DFT results

Compound, Space group, Case, Theory, Remark, Result, lab value
LuMoO4, I4_1/amd, -, DFT (r2SCAN), -, density of states within about 0.4 eV of the Fermi level 0.355 states/eV per atom; spin polarisation near the Fermi level 94.98 %; largest spin moment on one atom 0.742 μB, -
L12 Pt3In, Pm-3m, +1.6% strain applied along the [110] axis, DFT (r2SCAN), -, volume 16.3 Å³/atom, unstrained Pt3In (Pm-3m): volume = 15.86 Å³/atom (diffraction)
LuInSn2, P4/nmm, -, HSEsol, -, density of states within about 0.2 eV of the Fermi level 0.355 states/eV per atom, -
C2H6Hg, P21/c, at 1 GPa, HLE17, -, calculated band gap 4.87 eV, -
GeSiO4, Pmmm, -, MACE-MPA-0+D3(BJ) (machine-learned potential), -, formation energy -2.36 eV/atom, -
Ti5C4O, R-3m, -, MACE-MPA-0 (machine-learned potential), -, bulk modulus 243 GPa, -
TaZnAl2, I-4m2, -, WC, -, bulk modulus 138 GPa, -
Ag3P11, Cm, -, vdW-DF3-opt1, -, hole mass (harmonic mean over directions) 0.372 m_e, -
NbSe2, I41/a, -, DFT (r2SCAN), -, volume 23.7 Å³/atom, NbSe2 (P-6m2): volume = 21.56 Å³/atom (diffraction)
Y3Pt2Hg3, P-62m, -, DFT (LDA), -, density of states within about 0.2 eV of the Fermi level 0.629 states/eV per atom, -
AgZn5, P-62m, -, DFT (PBEsol), -, elastic constant C44 58.62 GPa; Poisson's ratio (Hill average) 0.284; longitudinal speed of sound in a polycrystal 4.523 km/s; transverse speed of sound in a polycrystal 2.483 km/s; elastic Debye temperature 339.8 K, -
In4AlP2Sb3, C2, +1.8% shear strain between [001] and [010], DFT (PBEsol), -, calculated band gap 0.28 eV, -
Ta2WVO8, P3m1, -, rev-vdW-DF2, -, largest spin moment on one atom 0.482 μB, -
K2RuO2F4, C2/m, -, MACE-MPA-0 (machine-learned potential), -, bulk modulus 24 GPa, -
Pt3PdSe8, R-3m, -, DFT (LDA), -, density of states within about 0.4 eV of the Fermi level 0.196 states/eV per atom, -
Sr4Mg4Ga3Sn, Pm, -, LAK, doubtful: it includes the strain energy of another functional's geometry, formation energy -0.36 eV/atom, -